Simulation summary

rock-salt scandium nitride [Fm-3m] by PET-MAD-S 1.6 (machine-learned potential) => energy of formation -2.23 eV per atom [experiment: formation enthalpy -75 kcal/mol (298 K)]
GaAlAs2 [P3m1] by HSE06 hybrid DFT => theoretical smallest direct gap 1.841 eV
indium monosulfide, nanosheet, +4.5% uniaxial strain along the shortest lattice vector by DFT (PBE) => energy relative to the unstrained cell 9.894 meV/atom, uniaxial stress, positive in tension 2.071 N/m
PtPb [P63/mmc] by r2SCAN meta-GGA => volume 22.4 Å³ per atom [experiment: volume 21.49 Å³/atom (diffraction)]
Ga5AlP3As3 [Pm], +3.6% (010) biaxial strain, out-of-plane dimension fixed by DFT (PBE) => mean distance to the nearest neighbour 2.466 Å, shortest distance from As to its first shell of neighbours 2.503 Å, longest distance from As to its first shell of neighbours 2.569 Å
LaBi2ScO6 [R3] by PET-OMat-S (machine-learned potential) => volume 15.9 Å³ per atom
YGe2NbO8 [I-4] by MACE-MPA-0 (machine-learned potential) => elastic constant C44 52.35 GPa, Poisson's ratio (Hill average) 0.332, longitudinal speed of sound in a polycrystal 6.972 km/s, transverse speed of sound in a polycrystal 3.499 km/s, elastic Debye temperature 524.9 K
NaLaSn2O6 [I-42m] by mBJ => mean electron mass 0.41 electron masses
ZrTi3O8 [P-4m2], +3% uniaxial strain along [001] by DFT (PBE) => theoretical band gap 2.20 eV
cubic perovskite CaHfO3 [Pm-3m], at 6 GPa by DFT-LDA => theoretical smallest direct gap 3.747 eV
PbZnS2 [R-3m] by PET-MAD-S 1.6 (machine-learned potential) => elastic constant C44 29.51 GPa
Hf4ZrC5 [I4/mmm], under biaxial strain of -0.75% in the (001) plane by DFT (PBE) => strain normal to the (001) plane 0.310 %
wurtzite indium arsenide by PET-OMat-S (machine-learned potential) => shear modulus (Hill average) 24.87 GPa, Young's modulus (Hill average) 63.55 GPa, energy relative to the zinc blende structure 3.64 meV/atom, Poisson's ratio (Hill average) 0.277, Vickers hardness (empirical estimate) 3.756 GPa, longitudinal speed of sound in a polycrystal 3.902 km/s [experiment: InAs (F-43m): shear modulus 28 GPa, Young's modulus 76 GPa (polycrystal), Poisson's ratio 0.282 (isotropic average of measured elastic constants), longitudinal speed of sound 4.2 km/s; InAs (sphalerite, F-43m): Vickers hardness 3.3 GPa]
WTaSe2Te2 [P-6m2], +1.6% strain applied along the [1-100] axis by rev-vdW-DF2 => theoretical band gap 0.00 eV
1T-nickel ditelluride [P-3m1] by PBE+D3(BJ) (remark: doubtful) => energy relative to the Pa-3 structure -34.18 meV/atom
gamma-silicon nitride [Fd-3m] by DFT (PBE) => mean electron mass 0.39 electron masses [experiment: Si3N4 (amorphous): electron mass 0.5 m_e (film, approximate value)]
tungsten disulfide [P6_3/mmc], under biaxial strain of +1% in the (0001) plane by PBE+D3(BJ) => theoretical smallest direct gap 1.698 eV [experiment: unstrained WS2 (P63/mmc): smallest direct gap 2.0 eV (300 K, A exciton transition energy, exciton binding not added)]
WReS3Se, sheet, -1.5% uniaxial strain in its plane, at right angles to a shortest lattice vector by rev-vdW-DF2 => density of states within about 0.2 eV of the Fermi level 0.545 states/eV per atom
rutile germania [P4_2/mnm] by r2SCAN meta-GGA => theoretical band gap 2.31 eV [experiment: band gap 4.68 eV (rutile, 10 K, optical absorption)]
Ti2VSe3Te3 [P3m1], in the Hf2VSe3Te3 lattice by PBE+D3(BJ) => net moment 0.13 μB per atom
cubic BaZrO3 [Pm-3m], +0.8% biaxial strain in the (110) plane by DFT (PBE) => volume 15.3 Å³ per atom [experiment: unstrained BaZrO3 (Pm-3m): volume 14.73 Å³/atom (diffraction)]
Li2CrCoP2 [P-4m2] by WC => volume 13.6 Å³ per atom
IrAuGe2 [Pmn2_1] by DFT (PBE) => energy of formation -0.09 eV per atom
gamma-MoC [P-6m2], -0.5% uniaxial strain along [0001] by MACE-MPA-0 (machine-learned potential) => energy relative to the unstrained cell 0.469 meV/atom, uniaxial stress, positive in tension -2.885 GPa